DFT results

Formula & Symmetry & Case & Functional & Remark & Atomic volume [Å³/atom] & experimental value \\
\hline
BeZn3S4 (beryllium zinc sulfide) & R3m, rhombohedral & - & GGA-PBEsol & - & 18 & - \\
Sn2Ge3C & P3m1 & - & HISS & - & 22 & - \\
Ge2Si4TaTi2 & C222, orthorhombic & - & revTPSS & - & 14 & - \\
Ba2CrO6Te & Fm-3m, cubic & - & GGA-PBEsol & doubtful & 14 & - \\
body-centered cubic tantalum metal & - & - & GGA-PBEsol & - & 18 & volume 18.01 Å³/atom (diffraction) \\
GeSSc & P4/nmm, tetragonal & - & optB88-vdW & - & 18 & - \\
CdYAl & P63/mmc & - & GGA-PBEsol & - & 22 & - \\
wurtzite MgSe & P63mc & -1.5% biaxial strain in the (10-10) plane & PET-OMat-S (machine-learned potential) & - & 27 & - \\